| formula | space group | case | measured | method | remark | result |
|---|---|---|---|---|---|---|
| PtPdCu$_6$ intermetallic | P4/mmm | point defect Zn$_\text{Pd}$, 1 out of 4 | - | HSE03 | - | density of states within about 0.4 eV of the Fermi level 0.224 states/eV per atom |
| cesium octahydrotriborate | Cmcm | point defect C$_\text{B}$ (5-fold site), 1 out of 18 | - | DFT-PBEsol | - | net spin moment of the cell 1 μB; largest spin moment on one atom 0.088 μB |
| ordered Ga$_{0.5}$Al$_{0.5}$P$_{0.25}$As$_{0.75}$ | Pmm2 | neutral point defect V$_\text{Ga}$ (next to 2 As and 2 P), 32-atom supercell | - | DFT-r2SCAN | doubtful: the moment doesn't fit the electron count, so bands are partly filled on this k-mesh | net spin moment of the cell 1.889 μB; largest spin moment on one atom 0.243 μB |
| Fe$_3$Ni intermetallic | P2/m | point defect Co$_\text{Fe}$ (8-fold site), with 16.7% cobalt | - | DFT-r2SCAN | - | lattice constant a 2.459 Å; lattice constant b 4.002 Å; lattice constant c 4.721 Å; mean distance from the doped site to its 8 nearest neighbours 2.446 Å; change in volume per atom -0.531 % |
| ordered Mg$_{0.5}$Zn$_{0.5}$O | P3m1 | point defect Al$_\text{Zn}$ (site 1 of 3), with 16.7% aluminum | - | DFT-PBEsol | - | calculated gap between filled and empty levels 0.000 eV |
| magnesium lead tin selenide (MgPb$_2$Sn$_2$Se$_5$) | Imm2 | (010) surface, t$_{film}$ = 12.0 Å | - | HSEsol | - | calculated band gap 1.1 eV |
| Na5HCl4 | I4/mmm | - | - | TPSS | doubtful: it includes the strain energy of another functional's geometry | formation energy -1.5 eV/atom |
| PtCu$_3$ intermetallic | C2/m | neutral point defect V$_\text{Cu}$ (site 3 of 3), 32-atom supercell | - | DFT-PBEsol | - | density of states within about 0.4 eV of the Fermi level 0.368 states/eV per atom |
| BaAl$_4$ intermetallic | I4/mmm | point defect Cd$_\text{Al}$ (5-fold site), -1.5% biaxial strain in the (001) plane, 1/20 doping | - | PET-MAD-S 1.6 (machine-learned potential) | - | substitution energy 0.1 eV |
| erbium manganese silicide (ErMn$_2$Si$_2$) | I4/mmm | - | ordered moment 8.9 μB (for Er, 1.8 K, neutron powder diffraction) | DFT-PBEsol | - | density of states within about 0.2 eV of the Fermi level 1.869 states/eV per atom; spin polarisation near the Fermi level -72.67 %; largest spin moment on one atom 2.568 μB |
| Ta$_5$Mo$_2$ intermetallic | I4/mmm | - | - | MACE-MPA-0 (machine-learned potential) | - | shear modulus (Hill average) 58.02 GPa; Young's modulus (Hill average) 160.8 GPa; elastic constant C11 370.9 GPa; elastic constant C12 178.5 GPa; elastic constant C13 170.0 GPa; elastic constant C33 332.8 GPa |
| Pb3Se2Te | P-3m1 | (10-10) surface, 11.4 Å film | - | HSE12s | - | ionization energy 5.2 eV |